{"compound": "K3Re2OBr10", "space_group": "I4/mmm", "system": "-3% uniaxial strain along [001]", "method": "DFT (PBEsol)", "atomic volume [A^3/atom]": 30.0}
{"compound": "C1b NiMnSb", "system": "+1.2% uniaxial strain along [001]", "method": "DFT (PBEsol)", "atomic volume [A^3/atom]": 16.5, "experiment": "unstrained NiMnSb (F-43m): volume = 17.35 Å³/atom (diffraction)"}
{"compound": "GaAlB3N5", "space_group": "R3m", "system": "+1.5% biaxial strain in the (11-20) plane", "method": "PET-OMat-S (machine-learned potential)", "atomic volume [A^3/atom]": 8.1}
{"compound": "HfSSe", "space_group": "P63mc", "method": "LDA+SOC", "atomic volume [A^3/atom]": 21.8}
{"compound": "MoGeSi", "space_group": "I4mm", "system": "-1% biaxial strain in the (001) plane", "method": "DFT (PBE)", "atomic volume [A^3/atom]": 14.3}
{"compound": "Hf3CrC2N2", "space_group": "P4mm, no. 99", "method": "DFT (PBE)", "atomic volume [A^3/atom]": 11.6}
{"compound": "titanium gold copper silicide (Ti2AuCuSi4)", "space_group": "P-4m2, no. 115", "system": "at 10 GPa", "method": "MACE-MPA-0 (machine-learned potential)", "atomic volume [A^3/atom]": 13.7}
{"compound": "cubic tin telluride", "method": "DFT (PBE)", "atomic volume [A^3/atom]": 33.0, "experiment": "volume = 31.45 Å³/atom (diffraction)"}
{"compound": "Li2TaNbO6", "space_group": "R-3", "system": "-1% biaxial strain in the (10-10) plane", "method": "DFT (PBE)", "atomic volume [A^3/atom]": 10.7}
{"compound": "Mn2FeCo intermetallic", "space_group": "P4/mmm, no. 123", "method": "MEAM (force field)", "atomic volume [A^3/atom]": 11.7}
{"compound": "barium titanium tin oxide (Ba3Ti2SnO9)", "space_group": "Cmmm, no. 65", "system": "-0.75% biaxial strain in the (010) plane", "method": "SevenNet-0 (machine-learned potential)", "atomic volume [A^3/atom]": 13.5}
{"compound": "scandium indium nitride (Sc6InN7)", "space_group": "R-3m, no. 166", "system": "+4.5% biaxial strain in the (0001) plane", "method": "PET-MAD-S 1.6 (machine-learned potential)", "atomic volume [A^3/atom]": 12.3}